Experiment gives NiTiO3 (R-3) at ambient pressure a saturation moment per atom of 0.446 μB (in a saturating field, 1.5 K, pulsed-field magnetisation). We ran DFT (r2SCAN) on ilmenite NiTiO3 (R-3, no. 148) (P = 8 GPa) and found that its net spin moment is 0.4 Bohr magnetons per atom. When orthorhombic MnFe5Pt6 (Cmmm, no. 65) (fixed MnFe5Ni6 cell) is calculated with DFT-PBEsol (remark: doubtful), the net spin moment is 0.6 Bohr magnetons per atom.